How well do first-principles methods describe MnPSe3 (R-3)?

Bulk modulus. Calculations give 29.5 GPa with r²SCAN+rVV10. Experiment gives 35 GPa (powder, high-pressure XRD equation of state).

Magnon bandwidth. Calculations give 16 meV with DFT-r2SCAN. Measurements give 8.5 meV (highest magnon energy, at 15 K, by inelastic neutron scattering, on a powder).

Highest zone-center phonon (calculated without LO-TO splitting). Calculations give 484 cm⁻¹ with r²SCAN+rVV10. Measurements give 506 cm⁻¹ (rhombohedral layered, paramagnetic, 90 K, Raman spectroscopy) and 506.3 cm⁻¹ (single crystal, 3.5 K, Raman scattering).

Lattice thermal conductivity at 300 K. Calculations give 3.1 W/(m K) with r²SCAN+rVV10. In the lab it is 7 W/(m K) (thermal conductivity, single crystal, in the basal plane, 295 K, steady-state heater and two thermocouples).

Néel temperature. Calculations give 98 K with DFT-r2SCAN. Measurements give 74 K.

Curie-Weiss temperature. Calculations give -187 K with DFT-r2SCAN. In the lab it is -201 K.